DFT results

Compound	Space group	Case	Method	Result	measured
NaCl-type neodymium monotelluride	-	-	PBE	cell parameter a 6.444 Å; density 6.746 g/cm^3; avg. NN distance rNN 3.222 Å	a = 6.282 Å (NaCl type), density 7.4 g/cm³ (cubic, theoretical density)
Co2PtCuAl2	P-4m2	-	PBEsol	cell parameter a 4.137 Å; unit-cell edge length c 5.300 Å; density 7.880 g/cm^3; avg. NN distance rNN 2.432 Å	-
MgZn2O3	P3m1	under an applied pressure of 16 GPa	PBEsol	cell parameter a 3.133 Å; unit-cell edge length c 7.607 Å; density 5.214 g/cm^3; avg. NN distance rNN 1.910 Å; distance from magnesium to the closest atom in its first coordination shell 1.900 Å; maximum distance from Mg to its first-shell neighbors 1.909 Å	-
BaSrZr2O6	Amm2	(100) biaxial strain, ε = -1.5%	PBEsol	cell parameter a 8.372 Å; b-axis lattice constant 5.789 Å; unit-cell edge length c 5.806 Å; density 5.941 g/cm^3; avg. NN distance rNN 2.225 Å; distance from oxygen to the closest atom in its first coordination shell 2.048 Å	-
RbKMn2F8	C2/m	-	PBE+U	cell parameter a 11.13 Å; b-axis lattice constant 11.13 Å; unit-cell edge length c 5.998 Å; lattice parameter β (conventional cell) 90.10 degrees	-
Cd4Te3Se	P-43m	-	PBE	cell parameter a 6.515 Å; density 5.472 g/cm^3; avg. NN distance rNN 2.774 Å; distance from selenium to the closest atom in its first coordination shell 2.725 Å; maximum distance from Se to its first-shell neighbors 2.725 Å	-
L10 NiFe	-	under an applied pressure of 10 GPa	PBE	cell parameter a 2.474 Å; unit-cell edge length c 3.539 Å; density 8.781 g/cm^3; avg. NN distance rNN 2.474 Å; distance from iron to the closest atom in its first coordination shell 2.474 Å; maximum distance from Fe to its first-shell neighbors 2.488 Å	NiFe (tetrataenite, P4/mmm) at ambient pressure: density 8.28 g/cm³; NiFe (tetrataenite, tetraauricupride type, P4/mmm) at ambient pressure: a = 2.533, c = 3.582 Å (primitive tetragonal cell, Z=1)
Zr9Fe2P4	P4/mbm	-	PBE	cell parameter a 12.10 Å; unit-cell edge length c 3.655 Å	-
orthorhombic nickel monosilicide	Pnma	(001) biaxial strain, ε = -1%	PBE	cell parameter a 5.145 Å; b-axis lattice constant 3.305 Å; unit-cell edge length c 5.688 Å; density 5.960 g/cm^3; avg. NN distance rNN 2.280 Å; distance from nickel to the closest atom in its first coordination shell 2.280 Å	NiSi (Pnma): a = 5.15, b = 3.35, c = 5.6 Å (powder, X-ray diffraction, on the paper's own axes); unstrained NiSi (Pnma): density 5.99 g/cm³
WTiO4	Cmmm	uniaxial [100] strain of +1.5%	PBE	cell parameter a 6.785 Å; b-axis lattice constant 6.933 Å; unit-cell edge length c 2.855 Å; density 7.311 g/cm^3; avg. NN distance rNN 2.002 Å; distance from tungsten to the closest atom in its first coordination shell 1.990 Å	-
WMoSe2Te2	P3m1	-	rVV10	cell parameter a 3.473 Å; unit-cell edge length c 27.43 Å; density 8.031 g/cm^3; avg. NN distance rNN 2.658 Å; distance from molybdenum to the closest atom in its first coordination shell 2.596 Å; maximum distance from Mo to its first-shell neighbors 2.743 Å	-
LiEu2Ge2	P4/mbm	-	PBE+U	cell parameter a 7.791 Å; unit-cell edge length c 4.499 Å	-
TiRh3	Pm-3m	-	PBEsol	cell parameter a 3.799 Å; density 10.80 g/cm^3; avg. NN distance rNN 2.686 Å	a = 3.845 Å (AuCu3 type), density 10.51 g/cm³
niobium dioxide	C2/m	-	PBE	cell parameter a 13.27 Å; b-axis lattice constant 3.885 Å; unit-cell edge length c 6.863 Å; density 5.035 g/cm^3; avg. NN distance rNN 1.937 Å; lattice parameter β (conventional cell) 111.3 degrees	NbO2 (I41/a): density 5.9 g/cm³ (X-ray)
MgPt	P2_13	-	PBEsol	cell parameter a 5.028 Å; density 11.47 g/cm^3; avg. NN distance rNN 2.634 Å	a = 4.863 Å (FeSi type (B20))
InCu7O4	R-3m	-	PBE	cell parameter a 6.238 Å; unit-cell edge length c 15.55 Å; density 5.929 g/cm^3; avg. NN distance rNN 1.914 Å; distance from copper to the closest atom in its first coordination shell 1.809 Å; maximum distance from Cu to its first-shell neighbors 1.925 Å	-